Calculated properties

DFT (PBE) predicts that NbTaP2 (P-6m2) (-1% uniaxial strain along [1-100]) has a lattice constant a of 3.303 Å, a lattice constant c of 6.695 Å, a density of 8.763 g/cm³, a mean distance to the nearest neighbour of 2.538 Å, a shortest distance from Ta to its first shell of neighbours of 2.539 Å and a longest distance from Ta to its first shell of neighbours of 2.543 Å.
PET-OMat-S (machine-learned potential) gives ordered Sc0.5In0.5N (P-6m2) (+1.2% [0001] uniaxial strain) (remark: without LO-TO splitting) a highest zone-center phonon frequency of 535 cm⁻¹.
PET-MAD-S 1.6 (machine-learned potential) gives Si3Ge2Sn (P3m1) an elastic constant C44 of 35.18 GPa, a Poisson's ratio (Hill average) of 0.257, a Vickers hardness (empirical estimate) of 6.052 GPa, a longitudinal speed of sound in a polycrystal of 5.442 km/s, a transverse speed of sound in a polycrystal of 3.111 km/s and an elastic Debye temperature of 360.5 K.
DFT-LDA predicts that SnCdSeTe (P4mm) has a formation energy of -0.32 eV per atom.
DFT (PBE) gives La2FeAlO6 (Fm-3m) (remark: not the ground state) a largest spin moment on one atom of 0.877 μB.
optB86b-vdW predicts that an isolated sheet of MoSe2 (molybdenum diselenide) (uniaxial ΔL/L0 = +2% along the in-plane direction orthogonal to a shortest lattice vector) has an energy relative to the unstrained cell of 4.047 meV/atom and a uniaxial stress, positive in tension of 2.075 N/m.
DFT (PBEsol) gives Sn2HfS6 (P-3m1) (-3% (0001) biaxial strain, out-of-plane dimension fixed) a hole mass (harmonic mean over directions) of 0.350 m_e.
Experimentally, Fe0.5Ni0.5 (alloy, Fm-3m) has a saturation moment per atom of 1.65 μB (magnetisation). SCAN gives NiFe (R-3m) a net magnetic moment of 1.75 μB per atom.